compound; space group; case; method; result; measured
tetragonal Ba2VF6; I4/mmm, #139; -; r2SCAN+U; "max. atomic moment 2.22 μB; magnetic polarization J 0.00 T; FM stabilisation energy against the most favourable competing order -24 meV per magnetic atom"; -
trigonal Cs2TiF6; P-3m1, #164; -; HSEsol; calculated bandgap 7.38 eV; -
Mg4CdS5; R-3m; -; HSEsol; mean atomic volume 17.8 Å3/atom; -
tetragonal GeP; I4mm, #107; -; r2SCAN+D4; "D_calc 4.86 g/cm3; decomposition energy (negative if stable) 111 meV/atom; density of states at the Fermi level 0.25 per eV per atom"; GeP (tetragonal high-pressure phase (distorted NaCl), quenched, I4mm): density = 4.9 g/cm³ (X-ray density)
triclinic Mn3F10; P-1, #2; -; r2SCAN+U; formation energy -2.62 eV/atom; -
YNi2Zn; Pmma; -; r2SCAN; calculated bandgap 0.00 eV; -
rhombohedral Mn3O2Cl2; R-3m, #166; -; r2SCAN+rVV10; formation energy -1.72 eV/atom; -
hexagonal BaInO2Cl; P-6m2, #187; -; HSE06; calculated bandgap 3.39 eV; -
hexagonal KSiBO4; P6_3, #173; -; PBE; formation energy -2.49 eV/atom; -
double perovskite Ba2MnReO6; -; -; r2SCAN; formation energy -2.51 eV/atom; -
cubic Be3Fe2Zr3O12; Ia-3d, #230; -; r2SCAN+U; magnetic moment 0.00 Bohr magnetons per atom; -
tetragonal BaCrO4; I4_1/a, #88; spin-paired calculation; r2SCAN+U; D_calc 4.48 g/cm3; BaCrO4 (orthorhombic, barite type, Pnma): density = 4.498 g/cm³
triclinic NbSe2Cl2; P-1, #2; -; PBE; mean atomic volume 27.9 Å3/atom; volume = 23.68 Å³/atom (diffraction)
Ca3Mn2N2F4; Pmmn; -; r2SCAN; "D_calc 3.72 g/cm3; decomposition energy (negative if stable) 28 meV/atom; cohesion energy 5.00 eV/atom"; -
tetragonal RbCuCl3; I4/mcm, #140; -; r2SCAN+rVV10; calculated bandgap 0.22 eV; -
Cs2SnI3Cl3; R3m; -; r2SCAN; magnetic moment 0.00 Bohr magnetons per atom; -